Simulation summary

GeZnO₂ (Pmma, No. 51) / rVV10 / atomic volume 16 Å^3/atom
ZrP₂S₆ (Fdd2, No. 43) / PET-MAD-S 1.6 (machine-learned potential) / atomic volume 28 Å^3/atom
Ba₂CoSi₂O₇ (P4̄2₁m, No. 113) / rigid-ion Morse (force field) / atomic volume 16 Å^3/atom [experimental value: volume = 14.85 Å³/atom (293 K, diffraction)]
ScNaInHg (P4/nmm, No. 129) / PBEsol / atomic volume 22 Å^3/atom
Ba₂ScNbO₆ (P4/mmm, No. 123) / MACE-MPA-0 (machine-learned potential) / atomic volume 15 Å^3/atom
antimony sulfide (C2/m, No. 12), -1.5% biaxial strain in the (001) plane / vdW-DF-C09 / atomic volume 23 Å^3/atom [experimental value: unstrained Sb2S3 (Pnma): volume = 24.25 Å³/atom (diffraction)]
zinc-blende InAs (F-43m), -1% uniaxial strain along [001] / PET-OMAD-S (machine-learned potential) / atomic volume 28 Å^3/atom [experimental value: unstrained InAs (F-43m): volume = 27.79 Å³/atom (diffraction)]
molybdenum (Im3̄m, No. 229) / r2SCAN / atomic volume 16 Å^3/atom [experimental value: volume = 15.58 Å³/atom (diffraction)]